Rh substituting for Co in MgLa2CoO6 [R-3] (1 in 4) was studied in hybrid DFT (HSE06) (remark: doubtful: the cell isn't fully relaxed), where its theoretical largest energy gap near the Fermi level equals 1.599 eV, its theoretical ε(lowest unoccupied) − ε(highest occupied) equals 1.599 eV, its total magnetization of the cell equals 4 μ_B and its largest on-site spin moment equals 1.012 μ_B.
Within HISS, the (100) surface of Pt4Cu3 [I4/mmm] (4.1 Å film) is found to have a WF of 4.86 eV.
Within vdW-DF2, Al2ZnTi3 [P4/mmm] is found to have a N(E) within ~0.2 eV of E_F of 0.939 states/eV per atom.
Cs substituting for Ba in BaPtBi3 [P1] (1 in 6) was studied in HSEsol, where its N(E) within ~0.4 eV of E_F equals 0.403 states/eV per atom.
c-boron nitride was studied in evGW0@r2SCAN, where its theoretical largest energy gap near the Fermi level equals 6.060 eV and its theoretical ε(lowest unoccupied) − ε(highest occupied) equals 6.060 eV. In experiments on it, the band gap is 6.3 eV (zincblende, single crystal, indirect, band edge emission).
Within DFT (r2SCAN), rock-salt SnSe [Fm-3m] is found to have a bulk modulus K of 53 GPa. Experiment gives SnSe (Pnma) a bulk modulus of 31 GPa (isothermal).
Within DFT (PBEsol), Sb on the Ge site in InPd7Ge2 [Fmmm] (1 out of 6) is found to have a substitution energy E_sub of 0.64 eV.
Within AM05, a (0001)-oriented film of elemental lithium (roughly 15 Å in thickness, outermost Li sites occupied by Mg) is found to have a N(E) within ~0.2 eV of E_F of 0.519 states/eV per atom.
Nb2CSe2 [R-3m] was studied in HSE06+D3(BJ) (remark: doubtful: it includes the strain energy of another functional's geometry), where its formation enthalpy equals -0.92 eV/atom.
The (11-20) surface of Hg2Zn2SeTe3 [P3m1] (6.6 Å film) was studied in hybrid DFT (HSE06), where its theoretical bandgap equals 2.14 eV.
ordered Sc0.625Ga0.375N [P2/m] was studied in GW (G₀W₀@r2SCAN), where its theoretical largest energy gap near the Fermi level equals 2.167 eV and its theoretical ε(lowest unoccupied) − ε(highest occupied) equals 2.167 eV.
Within rVV10, ordered PbSnSe1.5Te0.5 [Amm2] is found to have a formation enthalpy of -0.45 eV/atom.
The (100) surface of Pt2NiCu3 [C2/m] (11.7 Å film) was studied in hybrid DFT (HSE06), where its theoretical bandgap equals 0.00 eV.
Within DFT (PBEsol), the (010) surface of YTaN2 [Pnma] (4.8 Å film) is found to have a WF of 3.34 eV.
La3SbO3 [C2/m] was studied in DFT (r2SCAN), where its a-axis lattice constant equals 13.89 Å, its lattice parameter b equals 4.126 Å, its unit cell dimension c equals 12.37 Å and its cell angle beta (conventional cell) equals 118.7 °. Experimentally, it has a = 13.856, b = 4.105, c = 12.343 Å (293 K, X-ray diffraction, on the paper's own axes).
Within DFT (PBEsol), CuAuPd4 [P4/mmm] is found to have a lowest ω_opt(Γ) (< 0 if imaginary) of 67.41 cm⁻¹.